Simulation summary

1. ordered Hf1.5Zr0.5NbN3 (P3m1): r2SCAN lattice constant a 3.176 Å, lattice constant c 15.58 Å, density 10.94 g/cm³, mean distance to the nearest neighbour 2.227 Å
2. kesterite Cu2Se4SnZn: PBEsol volume 22.7 Å³/atom; vs lab value: Cu2Se4SnZn (I-42m): volume 22.93 Å³/atom (diffraction)
3. ordered Ge0.5Si0.5O2 (C2), C2 configuration, 38% heteroatomic pairs: PBE energy relative to the C2 order with 75% unlike pairs -8.504 meV/atom
4. cubic SZn, -1.5% (001) biaxial strain: PBE+D3 computed band gap 2.10 eV; vs lab value: unstrained SZn (zincblende, F-43m): band gap 3.7 eV (300 K)